* LuAlO3 (Pnma): DFT-HSE06 calculated energy gap 7.74 eV
* orthorhombic CuS: anisotropic Eliashberg theory in PBEsol critical temperature within the anisotropic Migdal–Eliashberg formalism 0.0 K [expt.: superconducting temperature = 1.6 K]